Simulation summary

r²SCAN run on Ni2Si [Pnma], axes b < a < c finished: lattice constant a = 4.932 Å, lattice constant b = 3.698 Å, lattice constant c = 7.009 Å; vs observed: a = 4.99, b = 3.72, c = 7.03 Å (diffraction, on the paper's own axes)
r²SCAN run on polar orthorhombic (Pca21) Hf0.5Zr0.5O2 with Sn on 6.25% of the cation sites, (111) film at 0% biaxial strain, one quasi-random Hf15Zr15Sn2O64 cell (remark: not checked against measurements) finished: lattice constant a = 5.277 Å, lattice constant b = 5.045 Å, lattice constant c = 5.078 Å
r2SCAN+rVV10 run on the 180° domain wall on (10-10) in wurtzite Al0.926Mg0.037Zr0.037N, the zigzag inversion boundary IDB*, one random arrangement of 216 sites finished: lattice constant a (of a single domain) = 3.133 Å, lattice constant c (of a single domain) = 4.995 Å
r2SCAN+rVV10 run on B3 (zinc blende) Ga₀.₇₅Sc₀.₂₅N with compensating vacancy fractions of 2.08% on the cation site and 2.08% on the N site, stress-free, Ga₃₅Sc₁₂N₄₇ SQS supercell, one configuration finished: lattice constant a = 4.599 Å
r2SCAN+rVV10 run on zinc blende Al₀.₈₃Sc₀.₁₇N doped with 12.5% Lu on the cation sites, stress-free, Al₃₄Sc₈Lu₆N₄₈ SQS supercell, one configuration (remark: not checked against measurements) finished: lattice constant a = 4.539 Å
LDA run on rutile phase of TiO₂, epitaxial (111) film, 25% of the misfit to IrO₂ accommodated elastically, space group C2/m, undistorted rutile axes with a ≤ b (remark: not checked against measurements) finished: lattice constant a = 4.540 Å, lattice constant b = 4.540 Å, lattice constant c = 2.929 Å, volume per formula unit = 30.17 Å³, largest deviation of a cell angle from 90° = 0.4 degrees
LDA run on polar orthorhombic (Pca21) HfO2 with Ba on 3.12% of the cation sites and compensating vacancies on 1.56% of the O sites, (111) film at +1% biaxial strain, one quasi-random Hf31BaO63 cell (remark: not checked against measurements) finished: lattice constant a = 5.225 Å, lattice constant b = 5.000 Å, lattice constant c = 5.036 Å
r²SCAN run on CaCu5-type SrCu₅ finished: lattice constant a = 5.216 Å, lattice constant c = 3.984 Å; vs observed: a = 5.261, c = 4.058 Å (diffraction)
LDA run on polar orthorhombic (Pca21) HfO₂ with Si on 6.25% of the cation sites, (111) layer biaxially strained by -1%, one Hf₃₀Si₂O₆₄ quasirandom cell, no configurational averaging (remark: not checked against measurements) finished: lattice constant a = 5.205 Å, lattice constant b = 4.927 Å, lattice constant c = 4.959 Å
LDA run on polar o-phase of ZrO₂ (Pca2_1) with Ge substituting 6.25% of the cations and 3.12% of the O sites left vacant without charge compensation, stress-free, Zr₃₀Ge₂O₆₂ SQS supercell, one configuration (remark: not checked against measurements) finished: lattice constant a = 5.221 Å, lattice constant b = 5.003 Å, lattice constant c = 5.052 Å
PBEsol run on zinc blende Al0.75Sc0.25N with In on 2.08% of the cation sites, stress-free, one quasi-random Al35Sc12InN48 cell (remark: not checked against measurements) finished: lattice constant a = 4.506 Å
LDA run on anatase TiO₂ supercell of 8 formula units with 1 W substituting for Ti and 2 N for O, energetically most favorable arrangement found, no external stress, Cm space group, axes of the anatase parent cell with a ≤ b (remark: not checked against measurements) finished: lattice constant a = 3.729 Å, lattice constant b = 3.825 Å, lattice constant c = 9.431 Å, volume per formula unit = 33.63 Å³, largest deviation of a cell angle from 90° = 0.8 degrees